Calculated properties

SnInCo (space group P4/mbm, no. 127), 1/1 superlattice by HSE06 -> ΔH_f 0.17 eV/atom
Al2Pt2Co2TiTa (space group P2/m, no. 10), 2/2 superlattice by WC (remark: doubtful: it includes the strain energy of another functional's geometry) -> ΔH_f -0.56 eV/atom
Sn2Ti4CP (space group P-6m2, no. 187), 2/2 superlattice by PBEsol -> ΔH_f -0.81 eV/atom
L12 Pd3Ti by r²SCAN -> ΔH_f -0.66 eV/atom; vs experiment: Pd3Ti (P63/mmc): formation enthalpy -260 kJ/mol (powder, direct synthesis calorimetry)
AuAg2 (space group P-3m1, no. 164) by HSE06 (remark: doubtful: it includes the strain energy of another functional's geometry) -> ΔH_f -0.03 eV/atom
Au3RbKCsAs2 (space group R-3m, no. 166), 2/2 superlattice by HSE06 -> ΔH_f -0.55 eV/atom
AlWTa2 (space group P4/mmm, no. 123) by r²SCAN -> ΔH_f -0.15 eV/atom
Cs2SnGeCl2Br4 (space group Cm), 1 + 1 superlattice by PBEsol+D3(BJ) (remark: doubtful: it includes the strain energy of another functional's geometry) -> ΔH_f -1.48 eV/atom
PtAgB (space group P-3m1, no. 164), 4/4 superlattice by LDA -> ΔH_f 0.24 eV/atom
Cu2RbKC4 (space group P4/mmm, no. 123), 1/1 superlattice by PET-MAD-S 1.6+D3(BJ) (machine-learned potential) -> ΔH_f 0.24 eV/atom
VHfS4 (space group P-3m1, no. 164) by rVV10 -> ΔH_f -1.28 eV/atom
MoCrO4 (space group R3m, no. 160), 1/1 superlattice by MS0 (remark: doubtful: it includes the strain energy of another functional's geometry) -> ΔH_f -1.75 eV/atom
Zn2Nb3Ta3 (space group R32, no. 155), 1/1 superlattice by revTPSS (remark: doubtful: it includes the strain energy of another functional's geometry) -> ΔH_f 0.05 eV/atom
PbSiGe6C2 (space group Pmm2, no. 25), 2/2 superlattice by r²SCAN -> ΔH_f 0.43 eV/atom
Ga3AgP2Se2 (space group P-4m2, no. 115) by r²SCAN -> ΔH_f -0.51 eV/atom
Ag2CaSr3Sb2 (space group P-4m2, no. 115) by HSE06 -> ΔH_f -0.74 eV/atom
Cs2NiRhS4 (space group P2/m), 3 + 3 superlattice by HSE06 -> ΔH_f -0.74 eV/atom
Al4WCrTi4 (space group P4/m, no. 83) by r²SCAN -> ΔH_f -0.21 eV/atom
InTiCu6 (space group Pmm2, no. 25), 1/1 superlattice by r²SCAN -> ΔH_f -0.01 eV/atom
C15 Cr2Nb (space group Fd-3m, no. 227) by PBEsol -> ΔH_f -0.03 eV/atom; vs experiment: formation enthalpy -20.9 kJ/mol, or -0.0722 eV/atom
GaAgS2 (space group P-4m2, no. 115) by PBEsol -> ΔH_f -0.50 eV/atom; vs experiment: GaAgS2 (I-42d): formation enthalpy -302.8 kJ/mol (298 K, EMF)
Sn4Au4LaSr (space group P4mm, no. 99), 1/1 superlattice by PET-MAD-S 1.6 (machine-learned potential) -> ΔH_f -0.60 eV/atom
AgNi4Hf (space group F-43m, no. 216) by SCAN (remark: doubtful: it includes the strain energy of another functional's geometry) -> ΔH_f -0.33 eV/atom
InScTe2 (space group P-3m1, no. 164), 1/1 superlattice by HSE06 (remark: doubtful: it includes the strain energy of another functional's geometry) -> ΔH_f -0.99 eV/atom